formula  space group  system  theory  remark  calculated band gap [eV]  expt.
NaNbO₂  P6₃/mmc, #194  -  HSE06@PBE  -  2.10  -
alpha-GeSe  -  -  hybrid DFT (HSE06)  -  1.38  band gap 1.16 eV (orthorhombic)
InGaAlP₃  C222, #21  -  PW91  -  1.52  -
galena (PbS)  -  -  DFT (PBE)  -  0.49  band gap 0.41 eV (direct)
TlAsF₆  R3̄, #148  in the unit cell of KAsF₆  r²SCAN+rVV10  -  4.95  -
BiOF  R3̄m, #166  -  DFT (PBEsol)  -  2.92  BiOF (P4/nmm): band gap 3.93 eV (powder, diffuse reflectance)
Ag₂PbO₂  C2/c, #15  -4.5% (001) biaxial strain  hybrid DFT (HSE06)  -  2.13  -
anatase TiO2  I41/amd  -3% biaxial strain in the (001) plane  r²SCAN0  -  5.11  unstrained TiO2 (anatase, I41/amd): band gap 3.2 eV (bulk)
V2Sn2S7Se  P3m1  +2% uniaxial strain along [11-20], other dimensions held  PBE+D3(BJ)  -  0.00  -
CdZnSe2  P3m1  -  WC  -  0.61  CdZnSe2 (alloy, F-43m): band gap 2.1 eV (experimental value quoted from Adachi's 2009 compilation)
LaY₃N₄  Cmmm, #65  ε_biax = +2% in the (001) plane, all other strains zero  DFT (PBE)  doubtful: the gap is so narrow that the bands may be crossed or inverted  0.07  -
Y2AsTe2S  P-3m1  -  revPBE  -  0.00  -